Computed values

formula, symmetry, case, functional, remark, resistivity at 300 K [μΩ cm], expt.
rock-salt zirconium(III) nitride, Fm3̄m, -2.25% biaxial strain in the (001) plane, DFT (r2SCAN), -, 13, "unstrained ZrN (cubic, Fm-3m): resistivity 20 μΩ cm (293 K)"
Hf2WCN2, P3m1, on the lattice of Nb2WCN2, DFT (PBEsol), -, 35, -
hcp calcium metal, P6₃/mmc, started as hcp, DFT (PBEsol), doubtful, 9, "Ca (Fm-3m): resistivity 3.36 μΩ cm (polycrystal, 293 K, handbook value)"
B2 ruthenium monoaluminide, -, -, DFT (PBEsol), -, 7, "resistivity 14.3 μΩ cm (polycrystal, 300 K, van der Pauw)"
alpha-wolfram, -, -, DFT (r2SCAN), -, 5, "resistivity 5.3 μΩ cm (bcc, 273 K)"
tetragonal VWGe₄, P4/mmm, -, DFT (PBEsol), -, 20, -
cubic WV₂, Fd3̄m, -, DFT (r2SCAN), -, 16, -
fluorite-type AuGa₂, -, -, DFT (r2SCAN), -, 10, "resistivity 12.9 μΩ cm (293 K, quoted from Jan and Pearson)"
Ba, Im-3m, +2.4% uniaxial strain along [111], DFT (r2SCAN), -, 25, "unstrained Ba (Im-3m): resistivity 33.2 μΩ cm (polycrystal, 293 K, handbook value)"
hcp zinc metal, -, -, DFT (r2SCAN), -, 9, "resistivity 6.1 μΩ cm (293 K, commercial zinc, about 0.1% Pb)"
cubic elemental rubidium, Im3̄m, +0.8% biaxial strain in the (001) plane, DFT (r2SCAN), "doubtful: the k-mesh, or the interpolation on it, may be too coarse", 5, unstrained Rb (Im-3m): resistivity 12.5 μΩ cm (DC)
trigonal TiNbB, P3m1, on the lattice of TiNbC, DFT (r2SCAN), -, 33, -
AlB2-type NbB2, P6/mmm, +2% biaxial strain in the (11-20) plane, DFT (r2SCAN), -, 12, "unstrained NbB2 (C32, hexagonal, P6/mmm): resistivity 12 μΩ cm"
hexagonal molybdenum monoboride, P6̄m2, on the lattice of MoC, DFT (r2SCAN), doubtful, 35, "unstrained MoB (β, Cmcm): resistivity 25 μΩ cm (298 K)"
AlB2-type lutetium diboride, -, -, DFT (PBEsol), -, 10, -
rock-salt lanthanum monoantimonide, -, -2% biaxial strain in the (001) plane, DFT (PBEsol), doubtful, 33, -
Ti2CGe MAX phase, P63/mmc, -, DFT (r2SCAN), -, 19, "resistivity 30 μΩ cm (211 MAX phase, 300 K)"
tetragonal CoNiSi₄, P4/mmm, -, DFT (PBEsol), -, 7, -
cubic RuPtAgAl, F4̄3m, -, DFT (PBEsol), -, 24, -
beta-LiAl, Fd-3m, +1% uniaxial strain along [110], DFT (r2SCAN), "doubtful: the k-mesh, or the interpolation on it, may be too coarse", 38, unstrained LiAl (Fd-3m): resistivity 27 μΩ cm (295 K)
cubic aluminium, Fm3̄m, at 9 GPa, DFT (PBEsol), -, 2, Al (Fm-3m) at ambient pressure: resistivity 2.6 μΩ cm (293 K)
cubic Laves phase CaNi₂, -, -, DFT (r2SCAN), -, 25, -
tetragonal SrAl₄, I4/mmm, -, DFT (PBEsol), -, 21, -
Ti, P6/mmm, -1.5% biaxial strain in the (0001) plane, DFT (PBEsol), -, 41, "unstrained Ti (P63/mmc): resistivity 39 μΩ cm (polycrystal, 273 K, handbook value)"
trigonal MoNbSi, P3m1, on the lattice of TaNbSi, DFT (r2SCAN), -, 39, -
hexagonal W₂MoC₃, P6̄m2, -, DFT (r2SCAN), -, 11, -
Pt2Al3, P-3m1, +1% uniaxial strain along [0001], DFT (PBEsol), -, 6, -
Nb2AlC, P63/mmc, on the lattice of Nb2SC, DFT (PBEsol), -, 17, "unstrained Nb2AlC (211 MAX phase, P63/mmc): resistivity 39 μΩ cm (300 K)"
face-centered cubic platinum, -, +1.2% shear strain between [110] and [001], DFT (PBEsol), -, 8, unstrained Pt (Fm-3m): resistivity 10.5 μΩ cm (bulk)
A15 Nb₃Os, -, -, DFT (r2SCAN), -, 25, -
rock-salt zirconium(IV) carbide, -, +3% biaxial strain in the (001) plane, DFT (r2SCAN), -, 24, unstrained ZrC (Fm-3m): resistivity 70 μΩ cm (298 K)
AuCu3-type YIn₃, Pm3̄m, -, DFT (r2SCAN), -, 13, "resistivity 8 μΩ cm (single crystal, 295 K, four-wire resistance)"